First-principles data

We ran AM05 on Ni4Ag (space group No. 166) and found that its V/N is 12 Å3/atom.
When MgHg5Se4Te2 (space group No. 156) is calculated with DFT-PBEsol, the V/N is 30 Å3/atom.
We ran PET-OMat-S (machine-learned potential) on KIO3 (space group No. 31) and found that its V/N is 19 Å3/atom. As measured, KIO3 (P1) has a volume of 17.78 Å³/atom (diffraction).
When FrCdCl3 (space group No. 221) is calculated with DFT-HSE06, the V/N is 30 Å3/atom.
When Rb2Se (space group No. 43) is calculated with DFT-PBEsol, the V/N is 40 Å3/atom. Measurements on Rb2Se (Fm-3m) find a volume of 42.97 Å³/atom (diffraction).
We ran rVV10 on SnGeMoSiO6 (space group No. 146) and found that its V/N is 14 Å3/atom.
When PbTe3 (space group No. 123) is calculated with DFT (LDA), the V/N is 32 Å3/atom.
When BaNiSe3 (space group No. 194) is calculated with PET-OMAD-S (machine-learned potential), the V/N is 23 Å3/atom.